Calculated properties

crystal & space group & case & method & atomic volume [A^3/atom] & expt. \\
\hline
LiSrTiH6 & F-43m & -3% uniaxial strain along [111] & PET-OMat-S+D3(BJ) (machine-learned potential) & 11.9 & - \\
MgZnO2 & P4/mmm & - & PET-OMat-S (machine-learned potential) & 9.9 & - \\
MgZn₆O₇ & C2/m, No. 12 & -2.4% strain applied along the [010] axis & MACE-MPA-0+D3(BJ) (machine-learned potential) & 9.8 & - \\
face-centered cubic platinum & - & biaxial ε_∥ = +1.6%, (001) plane & DFT (PBEsol) & 15.2 & unstrained Pt (Fm-3m): volume 15.08 Å³/atom (diffraction) \\
Sr₂PbRuO₆ & I4/m, No. 87 & - & MACE-MPA-0 (machine-learned potential) & 14.5 & - \\
Al2Au & I4/mcm & - & EAM (force field) & 18.7 & Al2Au (Fm-3m): volume 18.00 Å³/atom (diffraction) \\
ScGeSbTe₄ & I4̄m2, No. 119 & biaxial ε_∥ = +1.5%, (001) plane & PET-OMAD-S (machine-learned potential) & 30.2 & - \\
Sn₃Ge₃Si₆N₁₆ & P1, No. 1 & - & DFT (PBEsol) & 12.3 & - \\
MnP-type nickel monogermanide & - & +0.8% strain applied along the [100] axis & PET-MAD-S 1.6 (machine-learned potential) & 13.3 & unstrained NiGe (Pnma): volume 13.40 Å³/atom (diffraction) \\
hcp Ni & P63/mmc & - & DFT (PBEsol) & 10.4 & Ni (Fm-3m): volume 10.94 Å³/atom (diffraction) \\
LiPbAlAs2 & Pmmm & - & DFT-LDA & 24.3 & - \\
GdCoSn4 & Pmma & - & PBE+U & 24.3 & - \\
Ga₅P₂As₃ & I4̄m2, No. 119 & - & DFT (PBE) & 22.5 & - \\
Hf₉Mo₄Ni & P6₃/mmc, No. 194 & - & DFT (PBE) & 19.6 & - \\
TiGeO₄ & Cmmm, No. 65 & - & rigid-ion Morse (force field) & 9.9 & - \\
In₄Te₂SeS & P3m1, No. 156 & P3m1 ordering, 25% unlike pairs & MACE-MPA-0+D3(BJ) (machine-learned potential) & 32.1 & - \\
LuBa₂Cu₃O₆ & P4/mmm, No. 123 & biaxial ε_∥ = -0.8%, (001) plane & r2SCAN meta-GGA & 14.4 & unstrained LuBa2Cu3O6 (P4/mmm): volume 14.55 Å³/atom (diffraction) \\
CaCd₂P₂ & P3̄m1, No. 164 & - & PET-OMAD-S (machine-learned potential) & 21.6 & volume 22.28 Å³/atom (diffraction) \\
CaZnO2 & I41/amd & - & LAK & 12.2 & - \\
wurtzite cadmium(II) telluride & - & biaxial ε_∥ = +0.8%, (0001) plane & DFT (PBEsol) & 34.2 & unstrained CdTe (F-43m): volume 34.01 Å³/atom (diffraction) \\
CoCuBC & Amm2, No. 38 & - & DFT (PBEsol) & 8.0 & - \\
half-Heusler titanium nickel stannide & - & - & MACE-MPA-0+D3(BJ) (machine-learned potential) & 16.9 & volume 17.47 Å³/atom (diffraction) \\
IrCoSi₄ & R3̄m, No. 166 & pressurized to 2 GPa & DFT (PBE) & 14.0 & - \\
Nb₄Co₇Cu & P2/m, No. 10 & +1% strain applied along the [001] axis & DFT (PBE) & 12.8 & - \\